First-principles data

compound	space group	system	method	remark	result	observed
SnMoSe₄	P3̄m1	at a pressure of 3 GPa	r2SCAN+rVV10	-	density of states within about 0.4 eV of the Fermi level 0.235 states/eV per atom	-
Hg₄Se₃Te	Pmm2	-	r2SCAN meta-GGA	-	shear modulus (Hill average) 13.33 GPa; Young's modulus (Hill average) 36.54 GPa; Poisson's ratio (Hill average) 0.370; longitudinal speed of sound in a polycrystal 2.883 km/s; transverse speed of sound in a polycrystal 1.308 km/s; elastic Debye temperature 139.6 K	-
Sn₃Sb₂	Pn3̄m	(001) in-plane biaxial strain of +1%	GGA-PBE	-	volume 37.8 Å³ per atom	-
TiSiC₂	P3m1	(112̄0) plane strained biaxially by -1.5%, remaining dimensions unchanged	GGA-PBEsol	-	calculated band gap 0.40 eV	-
MgZnO₂	Pmc2₁	-	rigid-ion Morse (force field)	without LO-TO splitting	top optical phonon 641 cm⁻¹	-
Cd2SSe	Pmn21	-	DFT-LDA	-	volume 25.9 Å³ per atom	-
ε-InSe	P-6m2	-3% biaxial strain in the (0001) plane	PBE+D3(BJ)	-	lattice constant a 3.904 Å; lattice constant c 16.91 Å; density 5.766 g/cm³; mean distance to the nearest neighbour 2.629 Å; shortest distance from Se to its first shell of neighbours 2.629 Å; longest distance from Se to its first shell of neighbours 2.629 Å	unstrained InSe (P-6m2): a = 4.005, c = 16.64 Å (X-ray diffraction); unstrained InSe (phase not stated): density 5560 kg/m³
Zr₂S₃Se	-	2D form	DFT-LDA	-	electron affinity 5.52 eV	-
Sn₂Si₃C₅	R3m	(101̄0) in-plane biaxial strain of +1%	GGA-PBEsol	-	mean electron mass 0.32 electron masses	-
tantalum disulfide	-	2D form	r2SCAN meta-GGA	-	density of states within about 0.2 eV of the Fermi level 0.528 states/eV per atom	-
Rh₂CoPtAl₄	Cmmm	-	MACE-MPA-0 (machine-learned potential)	-	energy of formation -0.93 eV per atom	-
copper disulfide	Cmcm	at a pressure of 20 GPa	rev-vdW-DF2	-	volume 13.1 Å³ per atom	CuS2 (P21) at ambient pressure: volume 15.46 Å³/atom (293 K, diffraction)
ZrTa₂Si₂Ge	Cmmm	at a pressure of 15 GPa	r2SCAN meta-GGA	-	volume 15.4 Å³ per atom	-
NbNO	I4₁md	-1% uniaxial strain parallel to [110]	GGA-PBE	-	lattice constant a 3.926 Å; lattice constant c 10.41 Å; density 5.086 g/cm³; mean distance to the nearest neighbour 1.940 Å; shortest distance from Nb to its first shell of neighbours 1.926 Å; longest distance from Nb to its first shell of neighbours 2.077 Å	-
FePt₂Ni₉	Cmmm	-	GGA-PBE	-	net moment 0.80 μB per atom	-
beta-zinc pyrovanadate	C2/m	-	GGA-PBE	-	hole mass (harmonic mean over directions) 1.891 m_e	-